According to SevenNet-0 (machine-learned potential), ordered GaAs₀.₆Sb₀.₄ (R3m, rhombohedral) has a volume of 26.1 Å³ per atom. According to PET-MAD-S 1.6+D3(BJ) (machine-learned potential), ordered Cd₀.₅Hg₀.₅Cl₂ (P-4m2, tetragonal) has a formation energy of -1.06 eV per atom. At the DFT (PBEsol) level, ScCdInO₄ (R3m, rhombohedral) (+1.6% (0001) biaxial strain) shows a lattice constant a of 3.510 Å, a lattice constant c of 27.48 Å, a density of 5.711 g/cm³, a mean distance to the nearest neighbour of 2.120 Å, a shortest distance from In to its first shell of neighbours of 2.246 Å and a longest distance from In to its first shell of neighbours of 2.260 Å. In the lab, FeSe2 (Pnnm) shows a volume of 16.61 Å³/atom (diffraction). According to r2SCAN meta-GGA, ferroselite (iron diselenide) has a volume of 16.4 Å³ per atom. Experiment gives WO3 (P21/c) a bulk modulus of 27 GPa. At the DFT-LDA level, hexagonal tungsten trioxide (P6/mmm, hexagonal) shows a bulk modulus of 193 GPa. According to DFT (PBE), GaAl2BN4 (Aem2) (remark: doubtful) has a hole mass (harmonic mean over directions) of 0.689 m_e. According to mBJ, α-magnesium sulfate has a computed smallest direct gap of 8.417 eV. At the DFT (PBEsol) level, BaSrHf2O6 (P4/mmm) (+2% biaxial strain in the (100) plane) shows an electron effective mass of 0.47 electron masses. At the PBE+U level, Cu₄Co₆SO₁₂ (Fmm2, orthorhombic) shows a volume of 13.8 Å³ per atom. At the DFT (PBEsol) level, L12 TiZn₃ (+1% strain applied along the [110] axis) shows a computed band gap of 0.00 eV. At the r2SCAN meta-GGA level, ordered Sn₀.₅Ge₀.₅ (R-3m, rhombohedral) (+3% biaxial (0001) strain at constant perpendicular cell length) shows a density of states within about 0.2 eV of the Fermi level of 0.157 states/eV per atom, a mean Fermi velocity of 4.724 10⁵ m/s, an energy relative to the unstrained cell of 17.01 meV/atom and a mean in-plane stress, positive in tension of 3.081 GPa. At the SevenNet-l3i5 (machine-learned potential) level, ordered ZnS₀.₄Se₀.₄Te₀.₂ (Imm2, orthorhombic) shows a formation energy of -0.68 eV per atom.